Computed values

Compound; Space group; System; Functional; Remark; Result; experiment
YInS3; R3c; -; BEEF-vdW; doubtful; direction-averaged hole mass m_h (harmonic mean) 1.197 m₀; -
cubic Sc6Al2O; No. 225; -; MACE-MPA-0 (machine-learned potential); -; formation energy from the elements -0.93 eV atom⁻¹; -
hexagonal Ti6ZnTe2; No. 189; -; PBEsol; -; "arithmetic mean of the Voigt and Reuss shear moduli 52.03 GPa; polycrystalline Young's modulus (Hill) 136.9 GPa; elastic constant C11 204.9 GPa; elastic constant C12 107.4 GPa; elastic constant C13 83.00 GPa; elastic constant C33 169.6 GPa"; -
monoclinic SrCd2C3N6; No. 12; -; r2SCAN; -; "speed of sound (longitudinal, polycrystalline) 5.171 km/s; aggregate shear-wave velocity V_S 2.201 km/s; Θ_D (elastic) 304.4 K"; -
monoclinic In3Ga3Sb2P4; No. 8; -; PBEsol; -; volume 25.2 Å³ per atom; -
orthorhombic PbO; No. 62; -; LDA; doubtful; volume 17.7 Å³ per atom; PbO (P4/nmm): volume 19.64 Å³/atom (2 K, diffraction)
SrCoSi; P4/nmm; -; MACE-MPA-0 (machine-learned potential); -; "elastic constant C44 20.76 GPa; Poisson's ratio (Voigt–Reuss–Hill average) 0.257; speed of sound (longitudinal, polycrystalline) 4.201 km/s; aggregate shear-wave velocity V_S 2.401 km/s; Θ_D (elastic) 281.0 K"; -
orthorhombic YSF; No. 62; -; PBEsol; -; theoretical band gap 2.75 eV; -
triclinic KTlCu2Br3Cl; No. 1; -; HSE06; -; "direction-averaged hole mass m_h (harmonic mean) 1.460 m₀; highest zone-center phonon frequency of the computed cell 359.4 cm^-1"; -
hexagonal VAs2; No. 181; -; PBEsol; -; electronic density of states near the Fermi level (within about 0.2 eV) 0.715 states/eV per atom; -
orthorhombic Nb3Ir5; No. 38; -; PBEsol; -; "electronic density of states near the Fermi level (within about 0.2 eV) 0.646 states/eV per atom; arithmetic mean of the Voigt and Reuss shear moduli 153.5 GPa; polycrystalline Young's modulus (Hill) 394.1 GPa; Poisson's ratio (Voigt–Reuss–Hill average) 0.284; speed of sound (longitudinal, polycrystalline) 5.465 km/s; aggregate shear-wave velocity V_S 3.002 km/s"; -
rhombohedral Cd2HgMnS4; No. 160; -; PBEsol; not the ground state; "electronic density of states near the Fermi level (within about 0.2 eV) 0.024 states/eV per atom; spin polarisation near the Fermi level 75.74 %; largest local magnetic moment (spin contribution) 4.210 μB"; -
orthorhombic TiTaWMo; No. 47; -; PBEsol; without LO-TO splitting; highest phonon wavenumber at q = 0 (without LO–TO splitting) 273 cm^-1; -
rhombohedral Ti2PtN; No. 166; on the lattice of Ti2RhN; PBEsol; -; theoretical band gap 0.00 eV; -
orthorhombic CoB; No. 63; -; PBEsol+DMFT; -; "maximum dynamically screened moment of a d shell in the paramagnetic state 0.103 μB; highest instantaneous on-site magnetic moment of the d electrons 1.410 μB; quasiparticle mass renormalisation 1.312"; -
orthorhombic Cs2H2FCl3; No. 42; -; PET-MAD-S 1.6+D3(BJ) (machine-learned potential); -; lowest Γ-point phonon frequency excluding acoustic modes (imaginary reported as negative) 30.51 cm^-1; -
tetragonal HfGaAl2; No. 123; -; revTPSS; doubtful; average Fermi velocity 7.436 10⁵ m/s; -
SnZrS3Se; Cm; -; HSE06+D3(BJ); -; volume 22.5 Å³ per atom; -
monoclinic CuBTeSe; No. 9; -; HSE06; -; volume 19.2 Å³ per atom; -
rhombohedral SrBiO3; No. 148; -; BEEF-vdW; -; formation energy from the elements -1.91 eV atom⁻¹; -
tetragonal scheelite BiVO4; -; +1% biaxial strain in the (001) plane; GW (G0W0@PBEsol); -; theoretical band gap 3.55 eV; -
trigonal NbWSSe3; No. 156; at 4 GPa; GFN1-xTB (tight binding); -; electronic density of states near the Fermi level (within about 0.2 eV) 0.788 states/eV per atom; -
cubic MnPb; No. 198; -; HSE06; without LO-TO splitting; highest phonon wavenumber at q = 0 (without LO–TO splitting) 136 cm^-1; -
orthorhombic AsOF; No. 33; +1% uniaxial strain along [001]; HSE06+D3(BJ); -; lowest Γ-point phonon frequency excluding acoustic modes (imaginary reported as negative) 49.75 cm^-1; -